{"compound": "InGa3P4", "space_group": "P-4m2", "system": "on the lattice of InGa3As4", "method": "PET-OMat-S+D3(BJ) (machine-learned potential)", "stiffness matrix element C44 [GPa]": 47.75, "polycrystalline Poisson's ratio ν (Hill average)": 0.137, "aggregate compressional wave velocity V_P [km s⁻¹]": 4.918, "transverse acoustic velocity v_T in polycrystalline form [km s⁻¹]": 3.189, "elastic Debye temperature θ_D [K]": 359.5}
{"compound": "AlIn₃NSb₃", "space_group": "R3m, no. 160", "method": "PET-OMat-S+D3(BJ) (machine-learned potential)", "remark": "doubtful: the cell is unstable against strain in DFT", "stiffness matrix element C44 [GPa]": 11.20, "polycrystalline Poisson's ratio ν (Hill average)": 0.350, "aggregate compressional wave velocity V_P [km s⁻¹]": 3.529, "transverse acoustic velocity v_T in polycrystalline form [km s⁻¹]": 1.694, "elastic Debye temperature θ_D [K]": 188.3}
{"compound": "half-Heusler FeSbTa", "method": "DFT (LDA)", "stiffness matrix element C44 [GPa]": 83.74, "polycrystalline Poisson's ratio ν (Hill average)": 0.293, "aggregate compressional wave velocity V_P [km s⁻¹]": 5.377, "transverse acoustic velocity v_T in polycrystalline form [km s⁻¹]": 2.907, "elastic Debye temperature θ_D [K]": 377.8}
{"compound": "Al₆CoIr₃", "space_group": "P3m1, no. 156", "method": "PET-OMat-S (machine-learned potential)", "stiffness matrix element C44 [GPa]": 65.91}
{"compound": "YS", "space_group": "Fm-3m", "system": "on the lattice of LaS", "method": "optB88-vdW", "stiffness matrix element C44 [GPa]": 11.30, "polycrystalline Poisson's ratio ν (Hill average)": 0.263, "aggregate compressional wave velocity V_P [km s⁻¹]": 3.791, "transverse acoustic velocity v_T in polycrystalline form [km s⁻¹]": 2.150, "elastic Debye temperature θ_D [K]": 241.4, "lab value": "unstrained YS (Fm-3m): C44 = 30 GPa; unstrained YS (NaCl structure, Fm-3m): Debye temperature = 387 K (from elastic constants, from measured elastic constants); unstrained YS (NaCl type, Fm-3m): Poisson's ratio = 0.284 (polycrystal), longitudinal speed of sound = 5794 m/s (polycrystal), transverse speed of sound = 3181 m/s (polycrystal)"}
{"compound": "Ti3V2CN4", "space_group": "R3m", "method": "PET-MAD-S 1.6 (machine-learned potential)", "stiffness matrix element C44 [GPa]": 189.3}
{"compound": "Cu₂GaInO₄", "space_group": "P-3m1, no. 164", "method": "MACE-MPA-0 (machine-learned potential)", "stiffness matrix element C44 [GPa]": 27.30, "polycrystalline Poisson's ratio ν (Hill average)": 0.347, "aggregate compressional wave velocity V_P [km s⁻¹]": 5.579, "transverse acoustic velocity v_T in polycrystalline form [km s⁻¹]": 2.697, "elastic Debye temperature θ_D [K]": 384.4}
{"compound": "Ca4SbAs", "space_group": "I4mm", "method": "MACE-MPA-0 (machine-learned potential)", "stiffness matrix element C44 [GPa]": 24.49, "polycrystalline Poisson's ratio ν (Hill average)": 0.188, "aggregate compressional wave velocity V_P [km s⁻¹]": 4.555, "transverse acoustic velocity v_T in polycrystalline form [km s⁻¹]": 2.824, "elastic Debye temperature θ_D [K]": 298.6}
{"compound": "Cu₂InO₄Y", "space_group": "P-3m1, no. 164", "method": "MACE-MPA-0 (machine-learned potential)", "stiffness matrix element C44 [GPa]": 18.80, "polycrystalline Poisson's ratio ν (Hill average)": 0.363, "aggregate compressional wave velocity V_P [km s⁻¹]": 5.426, "transverse acoustic velocity v_T in polycrystalline form [km s⁻¹]": 2.517, "elastic Debye temperature θ_D [K]": 340.3}
{"compound": "cubic CsPbCl3", "space_group": "Pm-3m", "method": "MS2", "stiffness matrix element C44 [GPa]": 5.36, "polycrystalline Poisson's ratio ν (Hill average)": 0.317, "aggregate compressional wave velocity V_P [km s⁻¹]": 3.077, "transverse acoustic velocity v_T in polycrystalline form [km s⁻¹]": 1.594, "elastic Debye temperature θ_D [K]": 160.3, "lab value": "C44 = 5.04 GPa (by ultrasound), Poisson's ratio = 0.373 (cubic perovskite, single crystal, 323 K, isotropic Hill average from single-crystal elastic constants, ultrasonic pulse), longitudinal speed of sound = 2.594 km/s (cubic perovskite, single crystal, 323 K, isotropic Hill average from single-crystal elastic constants, ultrasonic pulse), transverse speed of sound = 1.166 km/s (cubic perovskite, single crystal, 323 K, isotropic Hill average from single-crystal elastic constants, ultrasonic pulse), Debye temperature = 119 K (cubic perovskite, 323 K, from elastic constants, from Hill average velocities, pulse ultrasonic elastic constants)"}
{"compound": "CGeN₈Si₄", "space_group": "R3m, no. 160", "method": "PET-OMAD-S (machine-learned potential)", "stiffness matrix element C44 [GPa]": 94.77, "polycrystalline Poisson's ratio ν (Hill average)": 0.230, "Vickers hardness (empirical model) [GPa]": 20.96, "aggregate compressional wave velocity V_P [km s⁻¹]": 9.589, "transverse acoustic velocity v_T in polycrystalline form [km s⁻¹]": 5.676, "elastic Debye temperature θ_D [K]": 917.0}
{"compound": "Co₃GePtSi₃", "space_group": "R3, no. 146", "method": "SevenNet-l3i5 (machine-learned potential)", "stiffness matrix element C44 [GPa]": 42.58}